Simulation summary

GGA-PBE run on ordered Zr0.25Ti0.75O2 (space group P2/m, #10), (100) biaxial strain, ε = -1.5% finished: volume per atom = 11 Å3/atom
PET-OMat-S+D3(BJ) (machine-learned potential) run on Sn3HfO8 (space group C2/m, #12) finished: volume per atom = 12 Å3/atom
LDA run on AlSb (space group R-3m, #166), at 8 gigapascals finished: volume per atom = 20 Å3/atom; vs experimental value: AlSb (F-43m) at ambient pressure: volume 28.86 Å³/atom (diffraction)
PET-OMat-S (machine-learned potential) run on CoAl2O4 (space group Fd-3m, #227), (001) biaxial strain, ε = +1.2% finished: volume per atom = 10 Å3/atom
SevenNet-0 (machine-learned potential) run on FeCl3 (space group Pm-3m), at 2 GPa finished: volume per atom = 23 Å3/atom; vs experimental value: FeCl3 (R-3) at ambient pressure: volume 23.04 Å³/atom (diffraction)
GGA-PBE run on Ta2MnB2 (space group P4/mbm, #127) finished: volume per atom = 11 Å3/atom
GGA-PBEsol run on NbV (space group Cmmm, #65), (010) biaxial strain, ε = +2.4% finished: volume per atom = 16 Å3/atom
GGA-PBEsol run on Ba2SrTi3O9 (space group Amm2), +1.2% biaxial strain in the (001) plane finished: volume per atom = 13 Å3/atom
GGA-PBEsol run on WAl (space group Cmmm, #65) finished: volume per atom = 15 Å3/atom
GGA-PBE run on HfPtPd2Ge2 (space group P2/m, #10) finished: volume per atom = 17 Å3/atom
LAK run on BeAl (space group P-6m2, #187) finished: volume per atom = 13 Å3/atom
SevenNet-0 (machine-learned potential) run on W3MoO12 (space group P4), +2% uniaxial strain along [001] finished: volume per atom = 15 Å3/atom